- Mg2CdZnSe4 (magnesium cadmium zinc selenide) (space group R3m): r2SCAN+D3(BJ) (remark: doubtful) mean clamped-ion dielectric constant 7.754, directionally averaged long-wavelength refractive index 2.785
- Cs2SrSn2S4 (space group C2/m): PBEsol cell volume per atom 31.1 Å3/atom
- Cs2SrMgBr6 (cesium strontium magnesium bromide) (space group Fm-3m): GW (G₀W₀@HSE06) calculated bandgap energy 6.79 eV
- ZnSc2GeN4 (space group Pm): LDA calculated bandgap energy 1.22 eV
- KInF2Cl2 (space group P4/mmm): PBEsol elastic stiffness coefficient c13 15.47 GPa, elastic stiffness coefficient c33 76.10 GPa, elastic stiffness coefficient c44 2.88 GPa, median energy of optical excitations 9.533 eV, νH 0.357
- LiMgSc2Pt2 intermetallic (space group P-1): HSE06 average DOS within approximately ±0.4 eV of the Fermi level 0.506 states/eV per atom, highest zone-center phonon frequency of the computed cell 486.5 cm^-1, energy of mixing ΔE_mix (reference states: MgScPt and LiScPt, both in space group Cmcm) -0.399 meV per atom
- BaAuSnGe2 (barium gold tin germanide) (space group I4mm): HSE06 average DOS within approximately ±0.4 eV of the Fermi level 0.235 states/eV per atom, energy of mixing ΔE_mix (reference states: BaAuSn3 and BaAuGe3, both in space group I4mm) 17.08 meV per atom
- δ-GaSe, uniaxially strained by -1% along [11-20]: rVV10 cell volume per atom 25.5 Å3/atom [observed: unstrained GaSe (P63mc): volume = 24.41 Å³/atom (diffraction)]